According to HSE06 hybrid DFT, Ge8SnSe7 (space group P1) (close pair) (remark: doubtful: it includes the strain energy of another functional's geometry) has a pair binding energy (negative = bound) of -0.442 eV.
At the rMS-RPBEl level, neutral interstitial lanthanum in tetragonal Mg2LaZn4 (space group I4/mmm, #139) (28-atom simulation cell) shows a DOS within ~0.4 eV of E_F of 0.466 states/eV per atom.
According to DFT (PBEsol), a (001) film of MgLa3Al (thickness ≈ 11 Å, indexed as {110} in the underlying tetragonal cell) has a length of lattice vector a of 5.447 Å, a b lattice parameter of 19.55 Å, an average distance from each atom to its closest neighbor of 3.219 Å and a z_max − z_min of the atomic positions of 8.834 Å.
According to RS-DDH, N substituting for O in NaGaGeO4 (space group I-4) (1 in 20) has a computed largest E_g near the Fermi energy of 5.302 eV, a computed energy gap between occupied and unoccupied states of 5.302 eV, a total spin magnetic moment of the cell of 1 μ_B and a largest local spin magnetic moment μ_spin of 0.611 μ_B.
At the r²SCAN+rVV10 level, a lead dopant on a gallium site in tetragonal ordered In0.75Ga0.25N (space group P-4m2, #115) (on 1 of 8 sublattice sites) (remark: doubtful) shows a substitutional energy of 2.74 eV.
At the rev-vdW-DF2 level, a neutral Zr vacancy (6-fold site) in Zr3C2 (space group R-3m) (35-atom cell, C-rich) (remark: doubtful: it includes the strain energy of another functional's geometry) shows an energy of formation of 6.10 eV.
At the PBEsol+D3(BJ) level, a (11-20) slab of rhombohedral SrCaNI (space group R-3m, #166) (3.9 Å thin film) shows an ionization energy of 2.75 eV.
At the evGW0@r²SCAN level, trigonal ordered In0.5Al0.5As (space group P3m1, #156) shows a computed direct gap E_g,dir of 1.535 eV.
According to r2SCAN meta-GGA, monoclinic Au3Zn5Cu3 (space group Cm, #8) has a ρ of 11.84 g/cc, an average distance from each atom to its closest neighbor of 2.658 Å, a length of lattice vector a of 8.716 Å, a b lattice parameter of 3.713 Å, a cell length c of 9.950 Å and an interaxial angle β in the conventional cell of 105.2 deg.
According to optB86b-vdW, tetragonal VPO5 (space group P4/nmm, #129) has a computed energy gap of 1.50 eV.
According to r2SCAN meta-GGA, a neutral titanium-on-zirconium antisite defect in trigonal ZrTiNb2N4 (space group P3m1, #156) (32-site supercell, all Δμ = 0 relative to the elemental phases) has an energy of formation of -0.05 eV.
According to r²SCAN-L, Sc4PdNi3 (space group R-3m) has a DOS within ~0.4 eV of E_F of 0.694 states/eV per atom.
According to HSE06 hybrid DFT, a (10-10) slab of hexagonal WRh3 (space group P6_3/mmc, #194) (4.7 Å thin film) has a computed energy gap of 0.00 eV.
At the MACE-MPA-0 (machine-learned potential) level, Bi substituting for Mo (site 2 of 2) in TiMo2S6 (space group Cm) (1 in 6) (remark: doubtful: it includes the strain energy of another functional's geometry) shows a substitutional energy of 4.33 eV.
At the DFT-LDA level, a neutral beryllium-on-arsenic antisite defect (8-fold site) in tetragonal RbBe4As3 (space group P4/mmm, #123) (64-atom simulation cell) shows a computed largest E_g near the Fermi energy of 0.230 eV and a computed energy gap between occupied and unoccupied states of 0.000 eV.
According to HSE06 hybrid DFT, monoclinic V3Se2S2 (space group Cm, #8) (remark: doubtful: the cells may be in different spin or electronic states, so their differences needn't come from the stated change) has a magnetic moment per atom of 0.29 μ_B/atom.
According to PET-OMAD-S (machine-learned potential), monoclinic Al3GaP2Sb2 (space group Pm, #6) has a cell volume per atom of 24.3 Å³/atom.
According to HSE06 hybrid DFT, a (001) slab of orthorhombic GeO2 (space group Pnma, #62) (12.2 Å thin film) has a computed energy gap of 2.25 eV. Experimentally, bulk GeO2 (rutile, P42/mnm) has a band gap of 4.6 eV (single crystal, spectroscopic ellipsometry).
At the HSE06 hybrid DFT level, a (010) film of TaRu (t ≈ 10 Å, outermost Ru atoms replaced with Co) shows a DOS within ~0.2 eV of E_F of 0.417 states/eV per atom, a degree of spin polarisation around E_F of -7.60 % and a largest local spin magnetic moment μ_spin of 1.646 μ_B.
According to r2SCAN meta-GGA, monoclinic BaPb7Si4O16 (space group Pm, #6) has a CBM effective mass of 0.73 m_0.
At the r²SCAN+rVV10 level, a (100) slab of tetragonal TaCo2Al5 (space group I4/mmm, #139) (9.7 Å thin film) shows a surface energy of 2.41 J m⁻².
According to sX-LDA, a (11-20) slab of rhombohedral CsBiSTe (space group R3m, #160) (8.7 Å thin film) (remark: doubtful: it includes the strain energy of another functional's geometry) has a surface energy of 0.30 J m⁻².
At the HSE06 hybrid DFT level, YCuO3 (space group Pbcm) shows a computed energy gap of 2.59 eV.
At the r2SCAN meta-GGA level, a nitrogen dopant on a carbon site (next to 2 Tc and 4 U) in orthorhombic UTcC2 (space group Pnma, #62) (12.5% N doping) shows a length of lattice vector a of 5.599 Å, a b lattice parameter of 3.137 Å, a cell length c of 11.02 Å, an avg. dopant–NN distance (6 neighbors) of 2.322 Å and a relative variation of the volume per atom of -0.318 %.